{"formula": "TlPbI3", "sg": "Pm-3m", "lab value": "TlPbI3 (Cmcm): volume = 40.81 Å³/atom (diffraction)", "xc": "MS2", "cell volume per atom [Å³/atom]": 48.5}
{"formula": "Mn3Ni9Ga4", "sg": "P4/mmm", "case": "-0.8% biaxial strain in the (001) plane", "xc": "PBE", "electronic DOS in a window of about ±0.4 eV centered on the Fermi energy [states/eV per atom]": 0.598, "spin polarization near the Fermi level [%]": -17.71, "maximum site-projected spin moment [μB]": 3.364, "E(ε) − E(0) [meV/atom]": 0.608, "mean in-plane stress σ_∥ (positive = tensile) [GPa]": -1.033}
{"formula": "Sr2GaAl2Ge", "sg": "No. 25", "case": "+1.5% biaxial strain parallel to (100), zero out-of-plane strain", "xc": "PBE", "electronic DOS in a window of about ±0.2 eV centered on the Fermi energy [states/eV per atom]": 0.351}
{"formula": "AgGaSeTe", "sg": "R3m", "xc": "optB88-vdW", "theoretical VBM–CBM gap [eV]": 0.00}
{"formula": "MnFe2CoPt2", "sg": "No. 10", "xc": "PET-OMat-S (machine-learned potential)", "remark": "without LO-TO splitting", "highest Γ-point phonon frequency [cm⁻¹]": 262}
{"formula": "Zn2PBr", "sg": "P3m1", "case": "on the lattice of Zn2PCl", "xc": "r2SCAN+D3(BJ)", "average distance from each atom to its closest neighbor [angstrom]": 2.328, "mean Br-site bond distance (CN = 3) [angstrom]": 2.599}
{"formula": "FeCoB2", "sg": "No. 26", "xc": "r²SCAN", "electronic DOS in a window of about ±0.2 eV centered on the Fermi energy [states/eV per atom]": 0.371, "spin polarization near the Fermi level [%]": -38.71, "maximum site-projected spin moment [μB]": 1.633}
{"formula": "Sn2S3Se", "sg": "P3m1", "case": "at 4 GPa", "xc": "PBE+D3(BJ)", "cell volume per atom [Å³/atom]": 21.2}
{"formula": "titanium orthosilicate", "sg": "No. 186", "xc": "LDA+U", "theoretical minimum direct band gap [eV]": 4.267}
{"formula": "SnGeSi2O8", "sg": "No. 6", "case": "under biaxial strain of +2% in the (010) plane", "xc": "HSE06@PBE", "theoretical minimum direct band gap [eV]": 3.597}
{"formula": "Sr2ZrHfO6", "sg": "P4/mmm", "xc": "PBEsol", "cell volume per atom [Å³/atom]": 13.9}
{"formula": "petedunnite (CaZnSi2O6)", "sg": "C2/c", "xc": "HSE06@PBE", "theoretical minimum direct band gap [eV]": 6.386}
{"formula": "WC-type tungsten mononitride", "case": "[1-100] axis strained uniaxially by +0.8%", "lab value": "unstrained WN (P-6m2): volume = 10.23 Å³/atom (diffraction)", "xc": "LDA", "cell volume per atom [Å³/atom]": 10.0}
{"formula": "B27 titanium monosilicide", "case": "under biaxial strain of +1% in the (001) plane", "xc": "PBEsol", "cell volume per atom [Å³/atom]": 14.7}
{"formula": "anatase-type tin dioxide", "case": "[110] axis strained uniaxially by -3%", "xc": "PBE", "E(ε) − E(0) [meV/atom]": 3.884, "uniaxial stress (+ tensile, − compressive) [GPa]": -2.781}
{"formula": "LiAgAuSn", "sg": "No. 216", "xc": "r2SCAN+D3(BJ)", "formation energy per atom [eV per atom]": -0.28}
{"formula": "TaTiN", "sg": "No. 157", "xc": "PET-OMAD-S (machine-learned potential)", "VRH shear modulus G [GPa]": 122.4, "isotropic Young's modulus in the Voigt–Reuss–Hill (VRH) scheme [GPa]": 310.9, "elastic constant C11 [GPa]": 383.2, "elastic constant C12 [GPa]": 139.5, "elastic constant C13 [GPa]": 150.7, "elastic constant C33 [GPa]": 376.6}
{"formula": "PtPd2NiSi4", "sg": "No. 6", "case": "under biaxial strain of +3% in the (001) plane", "xc": "PET-OMat-S (machine-learned potential)", "E(ε) − E(0) [meV/atom]": 15.99, "mean in-plane stress σ_∥ (positive = tensile) [GPa]": 5.891}
{"formula": "GeSiC2", "sg": "P3m1", "case": "+2% biaxial strain in the (0001) plane, other dimensions held", "xc": "PBEsol", "average distance from each atom to its closest neighbor [angstrom]": 1.933, "smallest first-neighbour distance of germanium [angstrom]": 1.973, "longest Ge–X distance (X = first-shell neighbor) [angstrom]": 2.005}
{"formula": "Ga2SeS", "case": "2D form", "xc": "PBEsol", "remark": "doubtful", "electron affinity χ [eV]": 3.73}
{"formula": "MnFe2", "sg": "No. 65", "xc": "MEAM (force field)", "remark": "without LO-TO splitting", "highest Γ-point phonon frequency [cm⁻¹]": 271}
{"formula": "SiGe", "sg": "No. 166", "xc": "HSE06", "theoretical minimum direct band gap [eV]": 1.726}
{"formula": "ZrTiSi2", "sg": "Pmn21", "xc": "PET-OMat-S (machine-learned potential)", "cell volume per atom [Å³/atom]": 16.4}
{"formula": "LiNbO3-type zinc metagermanate", "case": "+2% biaxial strain parallel to (10-10), zero out-of-plane strain", "xc": "GLLB-SC", "average electron effective mass [m₀]": 0.23}
{"formula": "SnBiSbTe4", "case": "2D form, uniaxial strain ε_yy = +2%, y in-plane and ⊥ shortest lattice vector", "xc": "HSE06@PBE", "valence band maximum below the vacuum level [eV]": 5.24}
{"formula": "ZrTiSi4", "sg": "F222", "case": "+2% uniaxial strain along [001]", "xc": "PBEsol", "electronic DOS in a window of about ±0.2 eV centered on the Fermi energy [states/eV per atom]": 0.363, "E(ε) − E(0) [meV/atom]": 6.929, "uniaxial stress (+ tensile, − compressive) [GPa]": 7.067}
{"formula": "CuAsCl4", "sg": "No. 12", "xc": "LDA", "remark": "without LO-TO splitting", "highest Γ-point phonon frequency [cm⁻¹]": 298}
{"formula": "potassium hexafluorobismuthate", "sg": "No. 132", "case": "at a pressure of 2 GPa", "xc": "PBEsol", "unit-cell parameter a [angstrom]": 5.317, "lattice constant c [angstrom]": 9.304, "crystallographic density D_x [g cm⁻³]": 4.571, "average distance from each atom to its closest neighbor [angstrom]": 2.072, "smallest first-neighbour distance of fluorine [angstrom]": 2.006, "longest F–X distance (X = first-shell neighbor) [angstrom]": 2.026}
{"formula": "antifluorite potassium sulfide", "xc": "r²SCAN", "theoretical VBM–CBM gap [eV]": 2.77}
{"formula": "hexagonal La2O3", "sg": "P-3m1", "case": "-1.5% uniaxial strain along [1-100]", "lab value": "La2O3 (C-form, Ia-3): optical gap = 5.6 eV (film, onset of strong absorption, UV absorption edge)", "xc": "HSE06@PBE", "theoretical minimum direct band gap [eV]": 5.793}
{"formula": "δ2-molybdenum mononitride", "xc": "r²SCAN", "elastic constant C33 [GPa]": 598.4, "elastic constant C44 [GPa]": 94.03, "ν_VRH": 0.334, "longitudinal sound velocity v_l (polycrystalline) [km/s]": 7.701, "speed of sound (shear waves, polycrystal) [km/s]": 3.845, "Debye temperature Θ_D from the average sound velocity [K]": 595.1}
{"formula": "LiBSiO4", "sg": "No. 82", "lab value": "volume = 9.29 Å³/atom (diffraction)", "xc": "PBE", "cell volume per atom [Å³/atom]": 9.7}